First-principles data

r2SCAN run on PaNbN2 [R-3m] finished: volume per atom = 12.6 Å3/atom
r2SCAN run on Ba3Pb2Ta2O12 [P4/mmm, No. 123] finished: volume per atom = 14.9 Å3/atom
r2SCAN run on Mg2NiIrO6 [R3, No. 146] finished: volume per atom = 10.1 Å3/atom
r2SCAN run on Rb4RhO4 [I4/m, No. 87] finished: volume per atom = 20.9 Å3/atom
r2SCAN run on rock-salt zirconium monoarsenide finished: volume per atom = 20.3 Å3/atom; vs experiment: ZrAs (P63/mmc): volume = 20.16 Å³/atom (diffraction)
r2SCAN run on AgLaO2 [P63/mmc, No. 194] finished: volume per atom = 19.4 Å3/atom
r2SCAN run on BaAgSi [P63/mmc, No. 194] finished: volume per atom = 28.0 Å3/atom
r2SCAN run on Th3Ni2PdIn3 [P-62m], no spin finished: volume per atom = 22.1 Å3/atom
r²SCAN+rVV10 run on schafarzikite-type MgSb2O4 finished: volume per atom = 15.1 Å3/atom
r2SCAN run on Hg4FeSe5 [Cm, No. 8] finished: volume per atom = 28.1 Å3/atom
r²SCAN+rVV10 run on BiGeTaO6 [Pc, No. 7] finished: volume per atom = 13.8 Å3/atom
r²SCAN+rVV10 run on VTcI6 [Pmn21] finished: volume per atom = 35.0 Å3/atom
r2SCAN run on CuIrF6 [P-1, No. 2] finished: volume per atom = 12.1 Å3/atom
r²SCAN+rVV10 run on Ba2ZrS6 [P42/nmc, No. 137] finished: volume per atom = 24.3 Å3/atom
r2SCAN run on RhZn2 [Pnma, No. 62] finished: volume per atom = 13.5 Å3/atom
r2SCAN run on Cs2BiGaI6 [Fm-3m, No. 225] finished: volume per atom = 46.8 Å3/atom
r²SCAN+U run on elpasolite Cs2NaCeF6 finished: volume per atom = 19.5 Å3/atom
r²SCAN+U run on MnCrIr2O5F3 [Pmn21, No. 31] finished: volume per atom = 11.2 Å3/atom
PBEsol run on Co8TiS8 [Fm-3m, No. 225] finished: volume per atom = 14.1 Å3/atom
vdW-DF-cx run on SrCaSeS [P4mm, No. 99] finished: volume per atom = 26.3 Å3/atom
r2SCAN run on SrFe4Sb12 [Im-3] finished: volume per atom = 23.1 Å3/atom
r²SCAN+U run on Rb4Ti3F13 [I-4m2, No. 119] finished: volume per atom = 17.4 Å3/atom
r2SCAN run on GdThN2 [I41/amd, No. 141] finished: volume per atom = 16.4 Å3/atom
r²SCAN+U+rVV10 run on WTcBr6 [P-31m, No. 162] finished: volume per atom = 28.5 Å3/atom
r²SCAN+U run on SrFe2F6 [Fddd, No. 70] finished: volume per atom = 14.9 Å3/atom
r2SCAN run on Na2AgYCl6 [R-3, No. 148] finished: volume per atom = 26.0 Å3/atom
r2SCAN run on ScTaRe2 [Fm-3m, No. 225] finished: volume per atom = 16.4 Å3/atom
r²SCAN+U run on monoclinic sodium nickel oxide finished: volume per atom = 9.8 Å3/atom; vs experiment: volume = 9.98 Å³/atom (diffraction)
r2SCAN run on K2CuNbSe4 [Fddd] finished: volume per atom = 29.5 Å3/atom
r²SCAN+rVV10 run on RbInTe2 [I-4m2, No. 119] finished: volume per atom = 37.4 Å3/atom
rev-vdW-DF2 run on SnTe [Pnma] finished: volume per atom = 32.0 Å3/atom; vs experiment: SnTe (Fm-3m): volume = 31.11 Å³/atom (diffraction)
r²SCAN+U run on Lu2MnCrO7 [C2] finished: volume per atom = 10.9 Å3/atom